| compound | symmetry | system | experiment | functional | remark | result |
|---|---|---|---|---|---|---|
| Ga2HfIr2Mg2Zr | P-4m2 | - | - | HSE06 | - | calculated bandgap energy 0.0 eV |
| CoFe2Si | Fm-3m | - | - | PBEsol+SOC | - | mean density of states in a window of roughly ±0.2 eV centred on EF 1.173 states/eV per atom; largest on-site spin moment 1.662 μ_B; largest magnitude of the atomic orbital moment μL 0.075 μ_B |
| MgGa2HfO6 | R3 | - | - | SevenNet-0 (machine-learned potential) | - | average volume per atom 11 Å3/atom |
| CoNiP | P4/nmm | +1.5% biaxial strain in the (100) plane | - | MACE-MPA-0 (machine-learned potential) | - | E(ε) − E(0) 3.837 meV atom⁻¹; ⟨σ∥⟩ (tension positive) 3.645 GPa |
| Cu3S4Sb | P-43m | ordered variant in P-42m | Cu3S4Sb (I-42m): volume = 19.55 Å³/atom (diffraction) | r²SCAN | doubtful: a label or description may not fit the structure that was computed | average volume per atom 19 Å3/atom |
| N | P63/mmc | +1% biaxial strain in the (0001) plane | - | r²SCAN+D3(BJ) | doubtful: two programs disagree under rev-vdW-DF2 | average volume per atom 20 Å3/atom |
| LuFeGe2 | Cmcm | -1.5% biaxial strain in the (001) plane | - | HSE06 | - | average volume per atom 17 Å3/atom |
| C2H10N2O5 | P2_12_12 | external pressure of 2 GPa | - | DD-RSH-CAM | - | calculated minimum direct energy gap 8.035 eV |
| Cu2I6Mo | R-3 | - | - | SOGGA | - | mean density of states in a window of roughly ±0.2 eV centred on EF 0.575 states/eV per atom; DOS spin polarization near EF 88.38 %; largest on-site spin moment 1.842 μ_B |
| MnFeGe | Pmmn | at 4 GPa | - | r²SCAN | - | average volume per atom 13 Å3/atom |
| NbPt5Zn2 | I4/mmm | -1% equibiaxial strain in (001) | - | r²SCAN | - | mean density of states in a window of roughly ±0.2 eV centred on EF 0.368 states/eV per atom; E(ε) − E(0) 2.485 meV atom⁻¹; ⟨σ∥⟩ (tension positive) -2.667 GPa |
| Cd2MgSe2Te | P3m1 | - | - | MACE-MPA-0 (machine-learned potential) | - | formation energy per atom -0.7 eV/atom |
| C8H20AuF6N4P | C2/m | at 4 GPa | - | HSE06+D3 | doubtful: the k-points may have missed a band edge, or a crossing of bands | calculated minimum direct energy gap 4.830 eV |
| CoFe5Ni2 | I4/mmm | -2% equibiaxial strain in (001) | - | MEAM (force field) | - | average volume per atom 11 Å3/atom |
| Bi2F8Fe | C2/m | - | - | PBEsol+DMFT | - | largest long-lived d-shell local moment in the paramagnetic state 3.919 μ_B; maximum instantaneous local moment of a d shell 3.929 μ_B |
| NbO2 | I4_1/amd | - | NbO2 (I41/a): volume = 11.59 Å³/atom (diffraction) | mBEEF | - | average volume per atom 12 Å3/atom |